{"formula": "RbBrCl2", "sg": "R-3m", "case": "+2% biaxial strain in the (0001) plane", "xc": "GW (G0W0@PBE)", "theoretical direct band gap [eV]": 5.346}
{"formula": "CaHfPb2O6", "sg": "P4mm, tetragonal", "xc": "DFT-HSE06", "theoretical direct band gap [eV]": 3.107}
{"formula": "Al6AsSb5", "sg": "Pmm2, orthorhombic", "xc": "DFT-PBEsol", "theoretical direct band gap [eV]": 0.791}
{"formula": "Sb3AsN12", "sg": "R3m, rhombohedral", "xc": "DFT-HSE06", "theoretical direct band gap [eV]": 1.402}
{"formula": "Pb2BiNbO6", "sg": "P-1, triclinic", "case": "lattice parameters set to Ba2BiNbO6 values", "xc": "DFT-HSE06", "theoretical direct band gap [eV]": 2.883}
{"formula": "CaTiN2", "sg": "I-42d, tetragonal", "xc": "DD-RSH-CAM", "theoretical direct band gap [eV]": 4.244}
{"formula": "In2AlN3", "sg": "P3m1, trigonal", "case": "uniaxial [0001] strain of +1.5%", "xc": "HSE06@PBE", "theoretical direct band gap [eV]": 1.198}
{"formula": "Be3Hg2Zn3S8", "sg": "P3m1, trigonal", "xc": "DFT-HSE06", "theoretical direct band gap [eV]": 2.156}
{"formula": "La4InGa3O12", "sg": "P-1, triclinic", "xc": "DFT-HSE06", "theoretical direct band gap [eV]": 5.098}
{"formula": "CdZn4S3Te2", "sg": "Imm2, orthorhombic", "xc": "DFT-HSE06", "theoretical direct band gap [eV]": 1.733}
{"formula": "MgAl2GeO6", "sg": "P-3m1, trigonal", "case": "-0.8% equibiaxial strain in (0001)", "xc": "TASK", "theoretical direct band gap [eV]": 1.511}
{"formula": "gamma-Ge3N4", "sg": "Fd-3m, cubic", "xc": "DFT-HSE06", "theoretical direct band gap [eV]": 3.561, "median ħω of optical transitions [eV]": 9.774}
{"formula": "Bi2TaNbO8", "sg": "P2/c, monoclinic", "xc": "DFT-HSE06", "theoretical direct band gap [eV]": 4.585}
{"formula": "AlNF", "sg": "C2/m, monoclinic", "xc": "DFT-HSE06", "theoretical direct band gap [eV]": 1.624, "hole effective mass mh* harmonically averaged over directions [mₑ]": 0.528}
{"formula": "K2PbMo2O8", "sg": "R-3m", "case": "on the lattice of Tl2PbMo2O8", "xc": "OFR2", "theoretical direct band gap [eV]": 3.526}
{"formula": "ZnGaAlSe2TeS", "sg": "P1, triclinic", "xc": "GW (G0W0@r2SCAN)", "theoretical direct band gap [eV]": 2.781}
{"formula": "CdSnO3", "sg": "R32, rhombohedral", "xc": "PBEsol+D3(BJ)", "theoretical direct band gap [eV]": 0.466, "expt.": "CdSnO3 (Pnma): band gap 3.0 eV (powder)"}
{"formula": "AlNbO4", "sg": "P21212", "case": "+0.5% biaxial strain in the (100) plane", "xc": "DFT-HSE06", "theoretical direct band gap [eV]": 4.099}
{"formula": "C6H18B3Cl6N3Pb3", "sg": "R3c, rhombohedral", "xc": "rVV10", "theoretical direct band gap [eV]": 2.624}
{"formula": "BaCdTiSe4", "sg": "P2_1/m, monoclinic", "case": "+2% equibiaxial strain in (100)", "xc": "M06-2X", "theoretical direct band gap [eV]": 5.001}
{"formula": "BaMgTe2", "sg": "P4/mmm, tetragonal", "xc": "TPSSh", "theoretical direct band gap [eV]": 0.760}
{"formula": "AuAsF6", "sg": "Fm-3m", "xc": "LAK", "theoretical direct band gap [eV]": 0.862}
{"formula": "theta-Al2O3", "sg": "C2/m, monoclinic", "case": "uniaxial [100] strain of +3.6%", "xc": "DFT-HSE06", "theoretical direct band gap [eV]": 6.691, "E_strain [meV per atom]": 7.660, "uniaxial stress (+ tensile, − compressive) [GPa]": 7.526, "expt.": "unstrained Al2O3 (α (corundum), R-3c): band gap 9.0 eV (approximate value)"}
{"formula": "BaAlBO3F2", "sg": "P63/m", "case": "at 4 GPa", "xc": "DFT-HSE06", "theoretical direct band gap [eV]": 8.868, "expt.": "BaAlBO3F2 (P-62c) at ambient pressure: optical gap 7.52 eV (UV absorption edge)"}